rock-salt NaH / PET-MAD-S 1.6 (machine-learned potential) / longitudinal speed of sound in a polycrystal 5.739 km/s / transverse speed of sound in a polycrystal 3.804 km/s / elastic Debye temperature 517.9 K
orthorhombic GaAl₅Sb₅As (space group Pmm2, orthorhombic) / PET-MAD-S 1.6 (machine-learned potential) / longitudinal speed of sound in a polycrystal 4.593 km/s / transverse speed of sound in a polycrystal 2.588 km/s / elastic Debye temperature 281.4 K
monoclinic GaAl₃As₂SbP (space group Pm, monoclinic) / SevenNet-0 (machine-learned potential) / longitudinal speed of sound in a polycrystal 5.091 km/s / transverse speed of sound in a polycrystal 2.650 km/s / elastic Debye temperature 305.7 K
SrCaMg2O8 (space group P-1) / DFT (PBEsol) / longitudinal speed of sound in a polycrystal 6.568 km/s / transverse speed of sound in a polycrystal 3.211 km/s / elastic Debye temperature 476.5 K
Sn3Ge5 (space group P-43m) / DFT-LDA / longitudinal speed of sound in a polycrystal 4.397 km/s / transverse speed of sound in a polycrystal 2.617 km/s / elastic Debye temperature 291.7 K
tetragonal Al₈As₃PSb₄ (space group I-4m2, tetragonal) / PET-MAD-S 1.6 (machine-learned potential) / longitudinal speed of sound in a polycrystal 5.189 km/s / transverse speed of sound in a polycrystal 2.950 km/s / elastic Debye temperature 330.6 K
zinc-blende HgSe (space group F-43m) / PET-MAD-S 1.6 (machine-learned potential) / longitudinal speed of sound in a polycrystal 2.840 km/s / transverse speed of sound in a polycrystal 1.273 km/s / elastic Debye temperature 137.9 K; vs lab value: Debye temperature = 151 K (from elastic constants, 10 MHz pulse-echo elastic constants)
rhombohedral AlGa₃SbAs₃ (space group R3m, rhombohedral) / GFN1-xTB (tight binding) / longitudinal speed of sound in a polycrystal 4.265 km/s / transverse speed of sound in a polycrystal 2.184 km/s / elastic Debye temperature 250.5 K
face-centered cubic Pt / DFT (PBE) / longitudinal speed of sound in a polycrystal 3.940 km/s / transverse speed of sound in a polycrystal 1.617 km/s / elastic Debye temperature 218.0 K; vs lab value: longitudinal speed of sound = 3.96 km/s (polycrystal, 293 K), transverse speed of sound = 1730 m/s (293 K), Debye temperature = 240 K (compiled low-temperature limit)
Sn5Si2Ge (space group I-42m) / PET-MAD-S 1.6 (machine-learned potential) / longitudinal speed of sound in a polycrystal 4.074 km/s / transverse speed of sound in a polycrystal 2.228 km/s / elastic Debye temperature 239.1 K
orthorhombic Na₃BaSr₂P₃ (space group Amm2, orthorhombic) / DFT (PBEsol) / longitudinal speed of sound in a polycrystal 4.733 km/s / transverse speed of sound in a polycrystal 2.866 km/s / elastic Debye temperature 319.8 K
zinc-blende CdTe (space group F-43m) / DFT (PBE) / longitudinal speed of sound in a polycrystal 3.110 km/s / transverse speed of sound in a polycrystal 1.557 km/s / elastic Debye temperature 157.1 K; vs lab value: longitudinal speed of sound = 3.35 km/s (zincblende), transverse speed of sound = 1.7 km/s (zincblende, 300 K), Debye temperature = 160 K (zincblende, calorimetric, low-temperature limit)
monoclinic K₂TlBi₃S₆ (space group C2/m, monoclinic) / DFT (PBEsol) (remark: doubtful: it relaxed to a cell whose proportions differ from the given one's by over 8%) / longitudinal speed of sound in a polycrystal 3.638 km/s / transverse speed of sound in a polycrystal 2.057 km/s / elastic Debye temperature 228.7 K
cubic TaNb₃ (space group Fm-3m, cubic) / DFT (PBEsol) / longitudinal speed of sound in a polycrystal 4.769 km/s / transverse speed of sound in a polycrystal 2.019 km/s / elastic Debye temperature 261.6 K
monoclinic Y₂TaNbO₈ (space group C2, monoclinic) / DFT (PBE) / longitudinal speed of sound in a polycrystal 5.952 km/s / transverse speed of sound in a polycrystal 3.148 km/s / elastic Debye temperature 450.8 K
triclinic GaAl₂PSbAs (space group P1, triclinic) / MACE-MPA-0+D3(BJ) (machine-learned potential) / longitudinal speed of sound in a polycrystal 5.494 km/s / transverse speed of sound in a polycrystal 2.902 km/s / elastic Debye temperature 337.3 K
zinc-blende SiGe / DFT (PBE) / longitudinal speed of sound in a polycrystal 6.245 km/s / transverse speed of sound in a polycrystal 3.837 km/s / elastic Debye temperature 450.6 K
triclinic In₂Ga₃AlAsP₅ (space group P1, triclinic) / PET-MAD-S 1.6+D3(BJ) (machine-learned potential) / longitudinal speed of sound in a polycrystal 5.418 km/s / transverse speed of sound in a polycrystal 3.059 km/s / elastic Debye temperature 361.2 K
zinc-blende GaSb (space group F-43m, cubic) / PET-OMat-S (machine-learned potential) / longitudinal speed of sound in a polycrystal 4.034 km/s / transverse speed of sound in a polycrystal 2.393 km/s / elastic Debye temperature 253.9 K; vs lab value: longitudinal speed of sound = 4.3 km/s, transverse speed of sound = 2.52 km/s, Debye temperature = 266 K (referred to 0 K)
GaAl5Sb2As4 (space group Pmm2) / PET-MAD-S 1.6 (machine-learned potential) / longitudinal speed of sound in a polycrystal 5.086 km/s / transverse speed of sound in a polycrystal 2.910 km/s / elastic Debye temperature 329.6 K
trigonal Sn₃SiGe₈ (space group P31m, trigonal) / GFN1-xTB (tight binding) / longitudinal speed of sound in a polycrystal 4.410 km/s / transverse speed of sound in a polycrystal 2.236 km/s / elastic Debye temperature 252.1 K
monoclinic InGa₂AlAs₂N₂ (space group Cm, monoclinic) / PET-OMAD-S (machine-learned potential) / longitudinal speed of sound in a polycrystal 5.394 km/s / transverse speed of sound in a polycrystal 2.914 km/s / elastic Debye temperature 373.5 K
cubic Li₄Zn₃CdP₄ (space group P-43m, cubic) / DFT (PBE) / longitudinal speed of sound in a polycrystal 5.666 km/s / transverse speed of sound in a polycrystal 3.481 km/s / elastic Debye temperature 447.8 K
cubic In₄SbP₃ (space group P-43m, cubic) / DFT (PBE) / longitudinal speed of sound in a polycrystal 4.207 km/s / transverse speed of sound in a polycrystal 2.313 km/s / elastic Debye temperature 250.4 K